DFT results

Formula	Space group	Method	Remark	Result	measured
Co2CuGe	I4/mmm	DFT (r2SCAN)	-	max. atomic moment 1.17 μ_B; μ_0M_s 0.00 T; Fermi-level spin polarization magnitude 0.0 %; E(lowest non-FM order) − E(FM) -43 meV per magnetic atom	-
intermetallic SrErMg2	P4/mmm	DFT (r2SCAN)	4f moments left out	max. atomic moment 0.11 μ_B; μ_0M_s 0.02 T; Fermi-level spin polarization magnitude 11 %; E(lowest non-FM order) − E(FM) 9 meV per magnetic atom	-
ScRh2Sn	Fm-3m	DFT (r2SCAN)	-	max. atomic moment 0.37 μ_B; μ_0M_s 0.13 T; Fermi-level spin polarization magnitude 26 %; E(lowest non-FM order) − E(FM) 12 meV per magnetic atom	-
Ba4Ge (barium germanide)	Pm-3m	DFT (r2SCAN)	-	max. atomic moment 0.24 μ_B; μ_0M_s 0.07 T; Fermi-level spin polarization magnitude 13 %	-
intermetallic Nb2Al	I4/mmm	DFT (r2SCAN)	-	max. atomic moment 0.24 μ_B; μ_0M_s 0.16 T; Fermi-level spin polarization magnitude 22 %; E(lowest non-FM order) − E(FM) 12 meV per magnetic atom	-
intermetallic Ca2RuRh3	R-3m	r2SCAN+rVV10	-	max. atomic moment 1.16 μ_B; μ_0M_s 0.19 T; Fermi-level spin polarization magnitude 11 %; E(lowest non-FM order) − E(FM) 41 meV per magnetic atom	-
LiZrRuH6 (lithium zirconium ruthenium hydride)	F-43m	DFT (r2SCAN)	-	max. atomic moment 0.22 μ_B; μ_0M_s 0.08 T; Fermi-level spin polarization magnitude 51 %; E(lowest non-FM order) − E(FM) 11 meV per magnetic atom	-
NiTiO3 (nickel titanium oxide)	R3c	r2SCAN+U	-	max. atomic moment 1.67 μ_B; μ_0M_s 0.00 T; E(lowest non-FM order) − E(FM) -7 meV per magnetic atom	NiTiO3 (R-3): ordered moment = 2.3 μB (for Ni, neutron diffraction); NiTiO3 (R-3): saturation moment per atom = 0.446 μB (in a saturating field, 1.5 K, pulsed-field magnetisation)
MnPtI6	R-3	r2SCAN+U	-	max. atomic moment 4.59 μ_B; μ_0M_s 0.00 T; E(lowest non-FM order) − E(FM) -9 meV per magnetic atom	-
Mn2Cs3GeCl9	Amm2	r2SCAN+rVV10	-	max. atomic moment 4.39 μ_B; μ_0M_s 0.00 T; E(lowest non-FM order) − E(FM) -47 meV per magnetic atom	-
VS3	P21/m	DFT (r2SCAN)	-	max. atomic moment 1.09 μ_B; μ_0M_s 0.00 T; E(lowest non-FM order) − E(FM) -33 meV per magnetic atom	-
intermetallic La3Lu4Pd2Ag3	P4/mmm	DFT (r2SCAN)	-	max. atomic moment 0.31 μ_B; μ_0M_s 0.00 T; Fermi-level spin polarization magnitude 0.0 %; E(lowest non-FM order) − E(FM) -16 meV per magnetic atom	-
Ni2FeSi (nickel iron silicide)	P4/mmm	DFT (r2SCAN)	-	max. atomic moment 2.66 μ_B; μ_0M_s 0.00 T; Fermi-level spin polarization magnitude 0.0 %; E(lowest non-FM order) − E(FM) -25 meV per magnetic atom	-
PbVS2 (lead vanadium sulfide)	P63/mmc	DFT (r2SCAN)	-	max. atomic moment 0.99 μ_B; μ_0M_s 0.00 T; Fermi-level spin polarization magnitude 0.0 %; E(lowest non-FM order) − E(FM) -49 meV per magnetic atom	-
Sc2HgC	R-3m	DFT-PBEsol	-	max. atomic moment 0.03 μ_B; μ_0M_s 0.03 T; Fermi-level spin polarization magnitude 20 %	-
Zr3B4 (zirconium boride)	Immm	DFT (r2SCAN)	the magnetic order is undecided	max. atomic moment 0.05 μ_B; μ_0M_s 0.03 T; Fermi-level spin polarization magnitude 30 %; E(lowest non-FM order) − E(FM) 1 meV per magnetic atom	-
Cs2WBr6	Fm-3m	r2SCAN+rVV10	-	max. atomic moment 1.29 μ_B; μ_0M_s 0.00 T	-
Mn2KPSe	Cmcm	r2SCAN+rVV10	-	max. atomic moment 3.84 μ_B; μ_0M_s 0.00 T; E(lowest non-FM order) − E(FM) -534.5 meV per magnetic atom	-
LiCrF4 (lithium chromium fluoride)	Cmmm	r2SCAN+U	the magnetic order is undecided	max. atomic moment 2.38 μ_B; μ_0M_s 0.55 T; E(lowest non-FM order) − E(FM) 0.0 meV per magnetic atom	-
CrF2 (chromium fluoride)	P21/c	r2SCAN+U	-	max. atomic moment 3.12 μ_B; μ_0M_s 1.19 T; E(lowest non-FM order) − E(FM) 2 meV per magnetic atom	ordered moment = 4 μB (distorted rutile, for Cr)
CdCrSe2 (cadmium chromium selenide)	I212121	DFT (r2SCAN)	-	max. atomic moment 3.51 μ_B; μ_0M_s 0.47 T; E(lowest non-FM order) − E(FM) 29 meV per magnetic atom	-
Cu2OF2	C2/c	DFT (r2SCAN)	-	max. atomic moment 0.64 μ_B; μ_0M_s 0.00 T; E(lowest non-FM order) − E(FM) -41 meV per magnetic atom	-
Mg2ScS3	C2/m	DFT (r2SCAN)	-	max. atomic moment 0.34 μ_B; μ_0M_s 0.00 T; Fermi-level spin polarization magnitude 0.0 %; E(lowest non-FM order) − E(FM) -10.7 meV per magnetic atom	-
Sn6Nb5Se16 (tin niobium selenide)	C2	r2SCAN+rVV10	-	max. atomic moment 0.52 μ_B; μ_0M_s 0.00 T; Fermi-level spin polarization magnitude 0.0 %; E(lowest non-FM order) − E(FM) -9 meV per magnetic atom	-